Calculated properties

D019 Fe₃Ga / HSE06 (remark: doubtful) / cell volume per atom: 13.1 Å3/atom; vs measured: Fe3Ga (Pm-3m): volume = 12.45 Å³/atom (diffraction)
YPtZnAl₂ [I4mm] / N12 / cell volume per atom: 18.1 Å3/atom
W₂Mo₂SiGe₇ [I4mm] / r2SCAN / cell volume per atom: 14.8 Å3/atom
CdZnS₂ [P4̄m2], at 0.5 GPa / PBEsol / cell volume per atom: 21.7 Å3/atom
MgLaAgSiGe [C222₁] / HSE06 / cell volume per atom: 20.9 Å3/atom
In₄GaAsSb₄ [R3m], at 6 GPa / r2SCAN / cell volume per atom: 29.5 Å3/atom
CsLi₂TaS₄ [I4̄2m] / Hartree-Fock / cell volume per atom: 29.5 Å3/atom
PdPt₂Al₃ [P4/mmm] / OFR2 / cell volume per atom: 14.2 Å3/atom
Zn₄OS₃ [P4̄3m] / OFR2 / cell volume per atom: 17.2 Å3/atom
VWMo₂Si₈ [P4/mmm] / r2SCAN / cell volume per atom: 13.2 Å3/atom
Al₂S₂Se [C2/m] / r2SCAN+D3(BJ) / cell volume per atom: 21.1 Å3/atom
RuCu8 [I4/mmm] / HSE06 / cell volume per atom: 12.2 Å3/atom
Y₂Pt₂Cd [C2/m] / PBEsol / cell volume per atom: 21.1 Å3/atom
tetragonal plumbous oxide, -0.8% uniaxial strain along [100] / rVV10 / cell volume per atom: 20.8 Å3/atom; vs measured: unstrained PbO (P4/nmm): volume = 19.84 Å³/atom (diffraction)
Cd₃Hg₃Se₂Te₃S [Cm] / Stillinger-Weber (force field) / cell volume per atom: 30.1 Å3/atom
Cd₄SeTe₃ [Pm] / PBEsol / cell volume per atom: 32.6 Å3/atom
Rb₂HgSiSe₄ [I4̄2m] / PBEsol / cell volume per atom: 28.6 Å3/atom
Zr₂SnS₅Se [P3m1] / r2SCAN+rVV10 / cell volume per atom: 23.3 Å3/atom
KVTe₃ [C222₁] / HSE06 / cell volume per atom: 31.6 Å3/atom
SrNbNO₂ [I4cm], +0.5% uniaxial strain along [110] / r2SCAN / cell volume per atom: 13.4 Å3/atom
Ba₄SnP [P4/mmm] / PBEsol / cell volume per atom: 40.9 Å3/atom
LaPdZnSi₂ [I4̄m2] / r2SCAN+SOC / cell volume per atom: 18.2 Å3/atom
MgScTi [P3m1] / PBEsol+SOC / cell volume per atom: 20.5 Å3/atom
PdSbAs [Pmn2₁] / HISS / cell volume per atom: 20.7 Å3/atom